Simulation summary

Calculations on KInI3 (R3) with PBEsol yield a Debye temperature from elastic constants of 103.7 K.

Calculations on ZrPt2S3Se3 (P3m1) with HSE06+D3 yield a calculated smallest direct gap of 1.643 eV.

Calculations on Ba2ZnWO6 (R-3m) with r²SCAN yield a volume per atom of 14 Å^3/atom. In the lab, Ba2ZnWO6 (Fm-3m) shows a volume of 13.37 Å³/atom (diffraction).

Calculations on ZrNb2MoS8 (Imm2) with r2SCAN+D3(BJ) yield a ΔEf of -1.2 eV/atom.

With TPSS, we obtain for CuCN (P6mm) ((11-20)-plane biaxial strain: +1.2%) a calculated VBM–CBM gap of 1.3 eV.

With MS-B86bl, we obtain for NpSi2 (C2/c) a net magnetization of 0.0 μB per atom.

Calculations on BaSe2Te (P-42_1m) with AM05 yield a calculated smallest direct gap of 1.029 eV.

With HSE06+D3, we obtain for Bi2Sb4SeTe8 (P3m1) (under +4.5% shear between [1-100] and [11-20]) a calculated smallest direct gap of 0.403 eV, a strain energy of 5.121 meV per atom and a shear stress of 1.185 GPa.